First-principles data

Crystal  Space group  Case  measured  Method  Remark  Result
Fe3Mn2Pt4Ni3  P2/m  -  -  PET-OMat-S (machine-learned potential)  not the ground state  bulk modulus 135 GPa
Sc4Pd2AgIn  R-3m  +0.5% biaxial strain in the (11-20) plane  -  PET-OMat-S (machine-learned potential)  -  mean atomic volume 19.9 Å^3/atom
Fe2B  I4/mcm  spins parallel  Fe2B (CuAl2 type, I4/mcm): saturation moment per atom = 1.27 μB  HSE06  -  net magnetic moment μ 1.65 μB per atom
Hf3Zr3RuSb2 (hafnium zirconium ruthenium antimonide)  P-62m, #189  -  -  PET-MAD-S 1.6 (machine-learned potential)  -  Voigt–Reuss–Hill shear modulus 50.32 GPa; VRH Young's modulus 131.3 GPa; C11 175.5 GPa; C12 87.61 GPa; C13 84.24 GPa; C33 148.2 GPa
TiP (titanium phosphide)  Fm-3m, #225  -  -  BLYP  -  DOS within ~0.2 eV of E_F 0.750 states/eV per atom; ⟨v_F⟩ 4.643 10⁵ m/s; Voigt–Reuss–Hill shear modulus 72.93 GPa; VRH Young's modulus 181.3 GPa; C11 263.9 GPa; C12 44.42 GPa
SmMnGe (samarium manganese germanide)  P4/nmm, #129  -  -  HSE06  -  net magnetic moment μ 3.49 μB per atom
Mg4IrPtAl2 intermetallic  P-6m2, #187  (0001) biaxial strain, ε = +1%  -  LDA  -  DOS within ~0.2 eV of E_F 0.475 states/eV per atom
ThS2 (thorium sulfide)  P4/nmm, #129  -  -  PET-OMat-S (machine-learned potential)  without LO-TO splitting  highest phonon wavenumber at q = 0 (without LO–TO splitting) 331 cm^-1
Ir3AgCu2 intermetallic  P3m1, #156  (10-10) biaxial strain, ε = -0.5%  -  r2SCAN  -  DOS within ~0.2 eV of E_F 0.794 states/eV per atom; elastic strain energy 0.985 meV/atom; direction-averaged in-plane stress σ_ip (positive for tension) -2.080 GPa
TaZn7 intermetallic  Fm-3m, #225  -  -  PET-OMAD-S (machine-learned potential)  -  Voigt–Reuss–Hill shear modulus 40.00 GPa; VRH Young's modulus 107.1 GPa; C11 141.0 GPa; C12 95.55 GPa; C44 58.36 GPa; ν (Hill average) 0.339
CsGdS2 (cesium gadolinium sulfide)  R-3m, #166  -  volume = 29.41 Å³/atom (293 K, diffraction)  r2SCAN  -  mean atomic volume 29.8 Å^3/atom
PbLa2O4 (lead lanthanum oxide)  Fd-3m, #227  -  -  MACE-MPA-0 (machine-learned potential)  -  bulk modulus 71 GPa
NpSi3 (neptunium silicide)  P4/mmm, #123  (001) biaxial strain, ε = +0.8%  -  PBEsol+D3(BJ)  -  mean atomic volume 15.0 Å^3/atom
Cr2Ir2CoNi intermetallic  Pm, #6  -  -  PBEsol  -  reflectivity R(λ = 589 nm) 70.22 %; n(589 nm) 4.250; extinction coefficient κ (λ = 589 nm) 5.434; n(193 nm) 0.995; extinction coefficient κ (λ = 193 nm) 2.352
CoNiCuAl  P4mm  on the lattice of RuNiCuAl  -  PBEsol  -  average nearest-neighbour interatomic distance 2.495 angstrom; average nearest-neighbor distance at the 14-coordinate Co site 2.681 angstrom
SrMnSeO6  P312  on the lattice of SrMnSO6  -  r2SCAN  -  net magnetic moment μ 0.33 μB per atom